AgScO2 (R-3m): theory against experiment

Lattice constant c: calculated: DFT-PBEsol 17.32 Å; DFT (LDA) 16.61 Å | measured: 18.538 Å (3-layer polytype, powder)
Band gap: calculated: DFT-r2SCAN 1.76 eV; DFT-PBEsol 0.00 eV; an optimally tuned hybrid with spin-orbit coupling 3.89 eV; DFT-PBE 1.41 eV; DFT (LDA) 1.31 eV; mBJ 2.97 eV; WC 0.00 eV; DFT-HSE06 0.00 eV; AM05+U 0.00 eV; PBEsol+SOC 0.00 eV | measured: 3.8 eV (optical gap, powder, diffuse reflectance)
Lattice constant a: calculated: DFT-PBEsol 3.56 Å; DFT (LDA) 3.148 Å | measured: 3.211 Å (3-layer polytype, powder)